Simulation summary

Crystal & Symmetry & System & Theory & Remark & Result & experiment \\
\hline
ZnCd5Te6 & #12 & - & PBE & - & V/N 29.2 Å3/atom & - \\
SnCd2SiO6 & #146 & -1.2% biaxial strain in the (10-10) plane & PBEsol & doubtful & hole eff. mass (directional harmonic avg.) 2.551 m_0 & - \\
Ti2CO6 & #21 & - & PBE & doubtful & hole eff. mass (directional harmonic avg.) 2.091 m_0 & - \\
M'-TaLuO4 & #13 & - & PBEsol & - & mass density 9.851 g/cm^3; average nearest-neighbor distance 1.971 Å; unit-cell parameter a 5.057 Å; lattice constant b 5.386 Å; cell length c 5.230 Å; cell angle beta (conventional cell) 96.40 ° & a = 5.237, b = 5.424, c = 5.058 Å (M'-type fergusonite, P2/a, ceramic, P2/a setting, powder XRD, on the paper's own axes); TaLuO4 (phase not stated): density 9.75 g/cm³ \\
CsCl-type AgLi & #221 & +2% uniaxial strain along [110], other dimensions held & PET-OMat-S (machine-learned potential) & - & strain energy 1.282 meV per atom; uniaxial normal stress (compression negative) 1.270 GPa & - \\
phenacite-type Ge3N4 & - & started as P63 & PBEsol & - & E − E(I-43d) -48.60 meV per atom & - \\
ordered Ge0.25Si0.75O2 & #71 & +1.5% biaxial strain in the (001) plane, other dimensions held & PET-MAD-S 1.6 (machine-learned potential) & - & strain energy 9.286 meV per atom; half-trace of the in-plane stress tensor (compression negative) 11.65 GPa & - \\
CuNi3 & #65 & - & PBEsol & - & V/N 10.6 Å3/atom & - \\
PbSiGe2 & #25 & on the lattice of SnSiGe2 & LDA & - & bulk modulus B 73 GPa & - \\
rock-salt TiN & #225 & - & r2SCAN & - & V/N 9.5 Å3/atom & volume 9.51 Å³/atom (diffraction) \\
NaLaHf2Te6 & Amm2 & - & MACE-MPA-0 (machine-learned potential) & without LO-TO splitting & highest-frequency Γ mode without LO–TO splitting 163 cm⁻¹ & - \\
K2HF & #123 & +3% biaxial strain in the (110) plane, other dimensions held & r2SCAN & - & m_e* 0.74 m_0 & - \\